- Ge2MoSi2Ti (space group F222): GGA-PBEsol volume 14.3 Å³/atom
- Cs2F6InRb (space group R-3): r²SCAN volume 21.1 Å³/atom
- ordered Ga0.25Sc0.25In0.5N (space group Cmmm): r²SCAN+D3(BJ)-ATM+SOC volume 11.5 Å³/atom
- D019 Ni3Sn: r²SCAN volume 12.5 Å³/atom; vs experiment: volume 12.89 Å³/atom (diffraction)